Crystal & Space group & Theory & Remark & Result & observed \\
\hline
monoclinic Ca2Cu5N3 & P21/m & r²SCAN & - & highest magnetic moment on any atom 0.28 μ_B; volume magnetization μ0M 0.00 T; magnitude of the spin polarisation of the Fermi-level density of states 0.00 % & - \\
orthorhombic Ag2CoGe2Te5 & Pca21 & r2SCAN+rVV10 & the magnetic order is undecided & highest magnetic moment on any atom 1.18 μ_B; volume magnetization μ0M 0.05 T; magnitude of the spin polarisation of the Fermi-level density of states 51 %; lowest energy among non-FM spin configurations, referenced to FM 0.0 meV per magnetic atom & - \\
trigonal VPdSb2 & P-3m1 & r2SCAN+rVV10 & - & highest magnetic moment on any atom 2.21 μ_B; volume magnetization μ0M 0.00 T; magnitude of the spin polarisation of the Fermi-level density of states 0.00 %; lowest energy among non-FM spin configurations, referenced to FM -34 meV per magnetic atom & - \\
monoclinic Mn2MoF7 & P21 & r2SCAN+U & - & highest magnetic moment on any atom 4.13 μ_B; volume magnetization μ0M 0.00 T; lowest energy among non-FM spin configurations, referenced to FM -13 meV per magnetic atom & - \\
orthorhombic Rb2CuPd2S4 & Fmmm & r2SCAN+rVV10 & - & highest magnetic moment on any atom 0.34 μ_B; volume magnetization μ0M 0.00 T; lowest energy among non-FM spin configurations, referenced to FM -29 meV per magnetic atom & - \\
YFe4Ga8 & I4/mmm & r²SCAN & the magnetic order is undecided & highest magnetic moment on any atom 2.34 μ_B; volume magnetization μ0M 0.00 T; magnitude of the spin polarisation of the Fermi-level density of states 0.00 %; lowest energy among non-FM spin configurations, referenced to FM -3.8 meV per magnetic atom & - \\
rhombohedral KBiMgIrO6 & R3 & HSE06 & the magnetic order is undecided & highest magnetic moment on any atom 1.14 μ_B; volume magnetization μ0M 0.00 T; lowest energy among non-FM spin configurations, referenced to FM -43 meV per magnetic atom & - \\
monoclinic Fe2MoO6 & P21/c & r2SCAN+U & - & highest magnetic moment on any atom 3.79 μ_B; volume magnetization μ0M 0.00 T; lowest energy among non-FM spin configurations, referenced to FM -218 meV per magnetic atom & - \\
orthorhombic Co2FeGa & Cmcm & revTPSS & - & highest magnetic moment on any atom 2.76 μ_B; volume magnetization μ0M 1.30 T; magnitude of the spin polarisation of the Fermi-level density of states 88 %; lowest energy among non-FM spin configurations, referenced to FM 110 meV per magnetic atom & Co2FeGa (Heusler): saturation moment per atom = 1.26 μB \\
orthorhombic Mg2Mn2VO5 & Immm & r2SCAN+U & - & highest magnetic moment on any atom 4.19 μ_B; volume magnetization μ0M 0.00 T; lowest energy among non-FM spin configurations, referenced to FM -138.3 meV per magnetic atom & - \\
tetragonal MgVO2 & I41/amd & r2SCAN+U & - & highest magnetic moment on any atom 2.19 μ_B; volume magnetization μ0M 0.00 T; lowest energy among non-FM spin configurations, referenced to FM -228 meV per magnetic atom & - \\
cubic Mn23B6 & Fm-3m & r²SCAN & the magnetic order is undecided & highest magnetic moment on any atom 3.58 μ_B; volume magnetization μ0M 0.24 T; magnitude of the spin polarisation of the Fermi-level density of states 35 % & - \\
monoclinic CrVTe4 & P21/c & r2SCAN+rVV10 & - & highest magnetic moment on any atom 3.08 μ_B; volume magnetization μ0M 0.00 T; lowest energy among non-FM spin configurations, referenced to FM -20 meV per magnetic atom & - \\
orthorhombic NbMnCo & Cmcm & r²SCAN & - & highest magnetic moment on any atom 2.79 μ_B; volume magnetization μ0M 0.98 T; magnitude of the spin polarisation of the Fermi-level density of states 27 %; lowest energy among non-FM spin configurations, referenced to FM 17 meV per magnetic atom & - \\
orthorhombic Mn4RhAl & Amm2 & r²SCAN & - & highest magnetic moment on any atom 3.76 μ_B; volume magnetization μ0M 0.00 T; magnitude of the spin polarisation of the Fermi-level density of states 0.00 %; lowest energy among non-FM spin configurations, referenced to FM -182 meV per magnetic atom & - \\
triclinic Cu2ZrRuO6 & P1 & r²SCAN & - & highest magnetic moment on any atom 1.09 μ_B; volume magnetization μ0M 0.00 T; lowest energy among non-FM spin configurations, referenced to FM -31 meV per magnetic atom & - \\
monoclinic Ni2ZrS4 & Cm & r²SCAN & - & highest magnetic moment on any atom 1.32 μ_B; volume magnetization μ0M 0.00 T & - \\
Y8C3N & R-3m & r2SCAN+rVV10 & - & highest magnetic moment on any atom 0.04 μ_B; volume magnetization μ0M 0.06 T; magnitude of the spin polarisation of the Fermi-level density of states 8 % & - \\
triclinic Ga5TiO4 & P-1 & r²SCAN & the magnetic order is undecided & highest magnetic moment on any atom 0.64 μ_B; volume magnetization μ0M 0.00 T; magnitude of the spin polarisation of the Fermi-level density of states 0.00 %; lowest energy among non-FM spin configurations, referenced to FM -3 meV per magnetic atom & - \\
MnCo2As2 & P4mm & r2SCAN+rVV10 & - & highest magnetic moment on any atom 3.69 μ_B; volume magnetization μ0M 0.55 T; magnitude of the spin polarisation of the Fermi-level density of states 33 %; lowest energy among non-FM spin configurations, referenced to FM 35.4 meV per magnetic atom & - \\
2H-copper(I) ferrite & P63/mmc & r2SCAN+U & - & highest magnetic moment on any atom 4.00 μ_B; volume magnetization μ0M 0.00 T; lowest energy among non-FM spin configurations, referenced to FM -12 meV per magnetic atom & CuFeO2 (delafosite, R-3m): ordered moment = 4.4 μB (for Fe); CuFeO2 (delafossite, rhombohedral, R-3m): saturation moment per atom = 1.25 μB (powder, in a saturating field, 8 K, pulsed-field magnetization) \\
monoclinic VWCu2 & P21/m & r²SCAN & the magnetic order is undecided & highest magnetic moment on any atom 1.05 μ_B; volume magnetization μ0M 0.00 T; magnitude of the spin polarisation of the Fermi-level density of states 1 %; lowest energy among non-FM spin configurations, referenced to FM -1 meV per magnetic atom & - \\
triclinic Ba3MoOSe4 & P-1 & r²SCAN & - & highest magnetic moment on any atom 0.17 μ_B; volume magnetization μ0M 0.00 T; magnitude of the spin polarisation of the Fermi-level density of states 0.00 %; lowest energy among non-FM spin configurations, referenced to FM -21 meV per magnetic atom & - \\
orthorhombic Nb2VO5 & Pca21 & r2SCAN+U & - & highest magnetic moment on any atom 2.14 μ_B; volume magnetization μ0M 0.00 T; lowest energy among non-FM spin configurations, referenced to FM -41 meV per magnetic atom & - \\